First-principles data

[DD-r²SCANH] calcium chlorite (space group No. 12): calculated band gap = 5.92 eV
[r2SCAN] Cs3AuGe4 (space group Pmmn): density = 5.00 g/cm³, energy above competing phases = -62 meV/atom, cohesive energy = 2.97 eV/atom
[a relaxation time of 10 fs in r²SCAN with spin-orbit coupling] CuK2As (space group No. 63): peak power factor with electrons at 600 K for 10 fs = 12.2 μW/(cm K²), peak power factor with holes at 600 K for 10 fs = 18.7 μW/(cm K²)
[r2SCAN] Ni3Cs2S4 (space group No. 70): formation energy = -0.90 eV/atom
[r²SCAN+rVV10] IrSn3BO3 (space group No. 146): quadrupole splitting of ¹¹⁹Sn = 4.91 mm/s
[HSE06] tribarium tungstate (space group No. 14): calculated least direct gap = 4.43 eV, calculated band gap with spin-orbit coupling = 4.27 eV, density = 6.81 g/cm³, energy above competing phases = 20 meV/atom
[r²SCAN+rVV10] BiAuNa2 (space group No. 194): formation energy = -0.34 eV/atom
[r2SCAN] Al4AuPt (space group No. 166): least plasma energy over polarisations = 7.61 eV, share of sunlight that a flat surface absorbs = 21 %, plasmonic quality −ε1/ε2 at 633 nm = 3.80, reflectance at 633 nm = 88 %, transmittance of daylight through a film 10 nm thick = 64 %
[r²SCAN, of the electrons alone, at long wavelengths] InRhNbLi (space group No. 216): refractive index = 4.960, birefringence = 0.000
[r2SCAN] Na3LiWO5 (space group P-1): electronic permittivity by r2SCAN = 3.21
[PBEsol] AlNb12Ge2Te (space group No. 202), (1 0 0) surface: surface energy = 2.29 J/m2
[PBEsol] Ni2CaSi2 (space group No. 139): phonon-limited resistivity at 300 K along the best direction = 11.74 μΩ cm, ratio of the highest to the lowest resistivity by direction = 1.11, phonon-limited resistivity at 77 K by Ziman's formula = 1.69 μΩ cm, rise of the phonon-limited resistivity with temperature at 300 K = 0.381 % per K, Drude lifetime of the electrons at 300 K = 13.2 fs, plasma energy in PBEsol = 5.42 eV
[r2SCAN] Sr2Sb2O2Se3 (space group C2/m): net magnetic moment = 0.00 μB/atom
[HSE06] YLi3Sb2 (space group No. 164): formation energy = -0.97 eV/atom
[r²SCAN+rVV10] MnHg2MgTe4 (space group No. 121): volume = 33.4 Å³/atom
[r2SCAN] Ni3Be2Si4 (space group P-3m1): volume = 12.2 Å³/atom
[r²SCAN+rVV10] 2H-NbLiS2: volume = 15.7 Å³/atom; vs measured: volume 15.49 Å³/atom (diffraction)
[r²SCAN+rVV10] orthorhombic cupric selenide: formation energy = -0.17 eV/atom; vs measured: formation enthalpy -36.8 kJ/mol (β, 298 K)
[r²SCAN+rVV10] MgPbSb2I4 (space group No. 156): net magnetic moment = 0.00 μB/atom
[PBEsol] PdOsAs4 (space group No. 43): volume = 17.7 Å³/atom
[r2SCAN] digallium trisulfide (space group No. 160): electronic permittivity = 6.29; vs measured: Ga2S3 (γ, F-43m): electronic permittivity 5.8 (298 K, infrared reflectivity)
[PBEsol] ScTa4C3 (space group R-3m): formation energy = -0.67 eV/atom
[the Bethe-Salpeter equation (on r²SCAN's bands)] potassium orthostannate (space group No. 2): total oscillator strength of the first bright exciton = 0.83 per nm³, height of the lowest singlet exciton above the lowest triplet = 287.6 meV, best-polarised oscillator strength of the first bright exciton = 2.5 per nm³, binding energy of the lowest singlet exciton by the Bethe-Salpeter equation = 1.100 eV, height of the first bright exciton above the lowest singlet = 226 meV, separation of the lowest singlet from the first that isn't dark = 7 meV
[PET-OMAD, anharmonic (SCPH), static frequency at 300 K (on a structure that the potential relaxed and DFT didn't)] LiAgBr2 (space group R-3m), temperature: 300: static frequency of the lowest optical mode at Γ at 300 K by SCPH in a learned potential = 48 cm⁻¹